SrHgSnS4 (Ama2): calculated and measured properties

Band gap. Measurements give 2.72 eV (powder). Calculations give 2.11 eV with r2SCAN+rVV10 and 2.70 eV with HSE06.